DFT results

## CSbV2 (P63/mmc)
DFT-HSE06 results
density of electronic states g(E) within roughly 0.2 eV on either side of the Fermi level: 0.570 states/eV per atom

## 1T-NbSe2 (P-3m1)
LAK results
remark: doubtful: it includes the strain energy of another functional's geometry
energy difference ΔE with respect to the trigonal prismatic 2H phase: 40.38 meV per atom

## Co2Nb3Si4W (C2)
N12 results
formation energy: -0.80 eV atom⁻¹

## HfO6TaV2 (R3), at 5 GPa
DFT-r2SCAN results
net spin moment: 0.10 Bohr magnetons per atom

## CoFe6Pt (P-6m2)
DFT-PBEsol results
remark: not the ground state
net spin moment: 2.20 Bohr magnetons per atom

## Hg2S7Zn5 (I-4m2), -3% (001) biaxial strain, out-of-plane dimension fixed
DFT-HSE06 results
computed electronic band gap: 1.84 eV

## HgSe (R3m)
N12 results
average volume per atom: 29.6 Å³ per atom
expt.: HgSe (F-43m): volume 28.07 Å³/atom (diffraction)

## SeSn3Te2 (I4/mmm)
DFT-r2SCAN results
average volume per atom: 30.7 Å³ per atom

## Ta4Pt3 (P6/mmm)
DFT-r2SCAN results
formation energy: -0.52 eV atom⁻¹

## Ag4Fe2Sn2Se7S (Pm), at 4 GPa
PBEsol+SOC results
density of electronic states g(E) within roughly 0.4 eV on either side of the Fermi level: 0.383 states/eV per atom
largest on-site spin moment: 3.081 μ_B
largest magnitude of the atomic orbital moment μL: 0.107 μ_B

## HfO8Sn3 (P2)
DFT (LDA) results
computed electronic band gap: 2.24 eV

## C8H5NiS5 (P21), at 3 GPa
MACE-MPA-0+D3(BJ) (machine-learned potential) results
remark: doubtful: it relaxed to a cell whose proportions differ from the given one's by over 8%
average volume per atom: 12.1 Å³ per atom
expt.: C8H5NiS5 (P21) at ambient pressure: volume 14.36 Å³/atom (293 K, diffraction)

## O3PSr (I4/mmm)
DFT-PBEsol results
lowest q = 0 optical phonon frequency ν_opt (minus sign if imaginary): -374.0 cm-1
strong-absorption onset (α = 10 μm⁻¹): 2.368 eV
reflectance (589 nm): 25.31 %
RI at 589 nm: 3.025
imaginary refractive index (589 nm): 0.005
RI at 193 nm: 2.431

## Al2InN6Sc3 (Amm2), uniaxial [010] strain of -1.2%
DFT-PBEsol results
strain energy Es: 1.624 meV per atom
longitudinal stress in uniaxial tension (+) or compression (−): -3.869 GPa

## GeO6TaY (P312), (0001) in-plane biaxial strain of -1%
DFT-HSE06 results
remark: doubtful
harmonic mean of the directional hole effective masses: 2.076 m_e

## As4ReRh3 (Pm), (001) in-plane biaxial strain of -2%
HSEsol results
density of electronic states g(E) within roughly 0.2 eV on either side of the Fermi level: 0.389 states/eV per atom
strain energy Es: 11.95 meV per atom
mean biaxial stress (tension positive): -6.472 GPa